First-principles data

crystal	symmetry	case	functional	remark	result	measured
tetragonal YMgPd6	P4/mmm	fixed CaMgPd6 cell	DFT-PBEsol	-	DOS within ~0.2 eV of E_F 0.923 states/eV per atom	-
trigonal Hf3Pt2SSe9	P3m1	-	vdW-DF2	-	formation energy per atom -1.0 eV/atom	-
LaAuZn2Ge	I4mm	-	MS2	-	DOS within ~0.2 eV of E_F 0.404 states/eV per atom	-
rhombohedral Zr2PdN	R-3m	-	DFT-r2SCAN	-	formation energy per atom -1.2 eV/atom	-
orthorhombic MgZnO2	Pmmn	+3% biaxial strain in (100), no Poisson relaxation	optB88-vdW	-	calculated lowest direct bandgap 2.345 eV	MgZnO2 (alloy, P63mc): band gap 4.5 eV (film)
trigonal Zr2Sn2PtS10	P-3m1	-	TASK	-	average electron effective mass 0.72 m0	-
1T-palladium ditelluride	-	under uniaxial strain of -0.75% in the [0001] direction	LDA (VWN)	-	DOS within ~0.2 eV of E_F 0.489 states/eV per atom; mean carrier speed at the Fermi energy 6.360 10⁵ m/s	-
Ca4ZnHg3As4	P1	-	DFT-PBEsol	doubtful	direction-averaged optical dielectric constant 15.27; directionally averaged long-wavelength refractive index 3.907	-